First-principles data

TaVPt$_{2}$ (P4/mmm); rev-vdW-DF2; N(E) within ~0.4 eV of E$_{F}$: 0.749 states/eV per atom
Pt$_{4}$SeS$_{5}$Te$_{2}$ (P1); r2SCAN+SOC; calculated band-gap energy: 0.00 eV
Li2SnO3 (Cmc21); DFT-PBEsol; E$_{f}$: -1.84 eV per atom
Al$_{2}$SSe$_{2}$ (Cc), +1% uniaxial deformation along [001]; DFT (LDA); calculated band-gap energy: 2.38 eV
Rb$_{2}$CdGe (Cmcm); DFT-HSE06; average volume per atom: 38.3 Å³ per atom
C4H10 (P21/c), -2.4% biaxial strain in the (001) plane; SCAN0; calculated direct band gap: 9.547 eV
Ti$_{4}$GeSe$_{10}$ (P$\bar{3}$m1), constrained to the Ti$_{4}$SnSe$_{10}$ lattice; r2SCAN+D3(BJ); calculated band-gap energy: 0.00 eV
LaNiO6Cl (P312); HISS (remark: not the ground state; without LO-TO splitting); highest phonon wavenumber at q = 0 (without LO–TO splitting): 788 cm⁻¹
BeCd$_{3}$S$_{4}$ (I$\bar{4}$2m); AM05; hole conductivity effective mass (directional harmonic mean): 0.385 m₀
Al$_{6}$BAs$_{7}$ (R3m); PET-OMat-S (machine-learned potential); E$_{f}$: -0.32 eV per atom
ZnHg$_{4}$STe$_{4}$ (Imm2); PET-OMAD-S (machine-learned potential); average volume per atom: 31.1 Å³ per atom
CsK$_{3}$Cl$_{8}$F$_{4}$ (I4/mmm); DFT-PBEsol; average volume per atom: 25.6 Å³ per atom
Ag$_{3}$AsS$_{4}$ (I$\bar{4}$2m); r2SCANh; calculated direct band gap: 1.409 eV
MgCdCo$_{2}$Ni$_{2}$In$_{2}$ (P$\bar{4}$m2), at p = 8 GPa; DFT-HSE06; N(E) within ~0.2 eV of E$_{F}$: 0.292 states/eV per atom; spin polarization P close to the Fermi level: -15.22 %; largest on-site spin moment: 1.775 μB
purple gold (AuAl$_{2}$), +1% isotropic strain within the (111) plane; MACE-MPA-0 (machine-learned potential); ΔE vs. the undeformed cell: 2.293 meV atom⁻¹; ⟨σ$_{∥}$⟩ (tension positive): 1.957 GPa
Nb$_{6}$Fe$_{7}$ (R$\bar{3}$m); DFT-r2SCAN; net magnetization: 0.94 μ_B/atom
CuCl$_{2}$, freestanding sheet; DFT-PBEsol; net magnetization: 0.32 μ_B/atom
CSe$_{2}$ (R$\bar{3}$c), at p = 1 GPa; DFT-r2SCAN; electron effective mass: 1.49 m₀
Hf$_{5}$Se$_{4}$ (I4/m); DFT-PBEsol; E$_{f}$: -1.03 eV per atom
Mg2SiGeO6 (P1), +1.5% uniaxial strain along [001], other dimensions held; DFT-r2SCAN; calculated direct band gap: 1.165 eV
cubic LaMn$_{7}$O$_{12}$, at p = 4 GPa; PBEsol+DMFT; largest lasting magnetic moment of any d shell in the paramagnetic regime: 3.955 μB; largest instantaneous d-shell magnetic moment: 4.032 μB
SiN (Pnnm); G0W0+BSE; refractive index at 589 nm including excitonic effects: 2.252; vs experiment: SiN (phase not stated): refractive index 2.2 (at 1550 nm, LPCVD film, nominal composition)
LuHBrI (P$\bar{3}$m1), 10% unlike-species pairs, P$\bar{3}$m1 ordering; HSE06+D3; average volume per atom: 24.0 Å³ per atom
C7H5NO5 (P-1), +0.75% biaxial strain in the (001) plane; r2SCAN+D3(BJ)-ATM; average volume per atom: 9.7 Å³ per atom; vs experiment: unstrained C7H5NO5 (P-1): volume 10.21 Å³/atom (298 K, diffraction)